Q: What does BLYP give for RuCo$_{2}$NiRh$_{2}$Al$_{6}$ in No. 25?
A: The D(E) averaged from about 0.4 eV below to about 0.4 eV above E$_{F}$ is 0.355 states/eV per atom.

Q: What does HISS give for B2 VRu in No. 221 (pressure: 8 GPa)?
A: The volume per atom is 12.7 Å3/atom.
Experimentally, VRu (Pm-3m) at ambient pressure has a volume of 13.37 Å³/atom (diffraction).

Task: estimate the DFT-HSE06 result for CdZn7Se8 in P3m1.
Answer: ρ 5.231 g/cc, mean NN distance 2.479 angstrom, cell length a 4.059 angstrom, lattice parameter c 26.74 angstrom and mean Se-site bond distance (CN = 4) 2.494 angstrom

Q: What does DFT-PBEsol give for Ge$_{3}$SeTe$_{2}$ in No. 164?
A: The volume per atom is 24.2 Å3/atom.

Task: estimate the DFT-PBEsol result for LaPdAl in No. 62.
Answer: compression modulus 85 GPa

Q: What does DFT-r2SCAN give for YbPt5 in P6/mmm (+0.8% uniaxial strain along [0001])?
A: The strain energy per atom is 1.047 meV/atom and the uniaxial stress (tension positive) is 2.539 GPa.

Task: estimate the DFT-PBEsol result for Mn$_{5}$In in No. 65 (+2% uniaxial strain parallel to [010]).
Answer: cell length a 3.805 angstrom, cell parameter along the b axis 10.28 angstrom, lattice parameter c 3.800 angstrom, ρ 8.701 g/cc, mean NN distance 2.415 angstrom and minimum distance from Mn to its nearest neighbors 2.276 angstrom

Task: estimate the DFT-HSE06 result for Be$_{4}$CdSnS$_{6}$ in No. 10 (remark: doubtful: it relaxed to a cell whose proportions differ from the given one's by over 8%).
Answer: volume per atom 16.3 Å3/atom